First-principles data

With DFT (PBE), we obtain for Cr7Cd2Sn6 [P2/m, #10] an enthalpy of formation of 0.3 eV per atom.
Calculations on Ba2HfPbO6 [I4/m] with HSE06 hybrid DFT yield a calculated band gap Eg of 3.8 eV.
With DFT (PBE), we obtain for ScInN2 [Cm, #8] a calculated band gap Eg of 1.5 eV.
Calculations on elpasolite Cs2LiYCl6 [Fm-3m, #225] (uniaxial ε_[110] = +2%, ε⊥ = 0) with DFT (PBEsol) yield a strain energy of 1.308 meV/atom and a uniaxial stress σ (positive in tension) of 0.728 GPa.
As measured, TiO2 (P42/mnm) has a smallest direct gap of 3.2 eV (rutile). With DFT-LDA, we obtain for rutile TiO2 a calculated minimum vertical band gap of 1.775 eV.
Calculations on Pt2Al3 [P-3m1, #164] (-2.4% biaxial strain parallel to (0001)) with MACE-MPA-0 (machine-learned potential) yield a cell volume per atom of 16 A^3/atom.
Calculations on Ge3Si [R3m, #160] (-3% biaxial strain parallel to (10-10)) with PET-OMAD-S (machine-learned potential) yield a lowest zone-centre optic mode frequency (negative when imaginary) of 57.83 cm-1.
With TPSS, we obtain for B2NSb [R3m, #160] a density of states N(E) averaged over approximately EF ± 0.2 eV of 0.199 states/eV per atom and an average electron speed at the Fermi level of 4.588 10⁵ m/s.
Calculations on MnFe2Ga [I4/mmm, #139] with WC yield a magnetization M of 0.0 Bohr magnetons per atom.
Experimentally, NiBr2 (R-3m) has a volume of 24.21 Å³/atom (diffraction). With rev-vdW-DF2, we obtain for NiBr2 [R-3m, #166] a cell volume per atom of 23 A^3/atom.
Calculations on ZrNbSi2 [Pmmm] with DFT-LDA yield a cell volume per atom of 16 A^3/atom.
With rev-vdW-DF2, we obtain for GaSBr [Pmmn] an enthalpy of formation of -0.8 eV per atom.
Calculations on Co5Pd3 [P-6m2, #187] (under uniaxial strain of -0.5% in the [0001] direction) with DFT (PBE) yield a strain averaged over the two transverse directions of 0.138 %.
Calculations on Ge3Sn [P-3m1, #164] (+1.6% biaxial strain parallel to (0001)) with PBE0 (remark: doubtful: the step to a band edge, which was taken from another method's bands, may not hold here) yield a calculated band gap Eg of 0.5 eV.
With DFT (PBEsol), we obtain for LuInGa2O6 [P-3m1] (on the lattice of ScInGa2O6) an electron effective mass of 0.28 m_0.
With DFT-LDA, we obtain for MnCl2 [C2/m, #12] a calculated band gap Eg of 1.6 eV.
With MACE-MPA-0 (machine-learned potential), we obtain for Sr3NbRu2O9 [Cmmm, #65] (-2% biaxial strain parallel to (001)) a strain energy of 8.671 meV/atom and an avg. in-plane stress (+ = tension) of -5.624 GPa.
Calculations on TeSe [P3221, #154] (+1.6% biaxial strain parallel to (0001)) with DFT-LDA yield a strain energy of 2.015 meV/atom and an avg. in-plane stress (+ = tension) of 0.749 GPa.
With rev-vdW-DF2, we obtain for PtGeO2 [P4mm, #99] a cell volume per atom of 14 A^3/atom.
With DFT-LDA, we obtain for Pb3ZnO4 [Cm, #8] an electron effective mass of 0.58 m_0.
With SCAN, we obtain for InGaTe2 [I222, #23] (remark: doubtful: so small a gap may close between the k-points) a calculated band gap Eg of 0.0 eV.
Calculations on Sn3SSe5 [P3m1, #156] with DFT (PBEsol) (remark: doubtful: it includes the strain energy of another functional's geometry) yield an enthalpy of formation of -0.3 eV per atom.
With PET-OMAD-S (machine-learned potential), we obtain for Al2CS [P3m1, #156] (remark: without LO-TO splitting) a highest optical phonon frequency at Γ of 724 cm-1.
Calculations on ZnCd2F2Br4 [Pmmm, #47] with PET-MAD-S 1.6 (machine-learned potential) yield a cell volume per atom of 29 A^3/atom.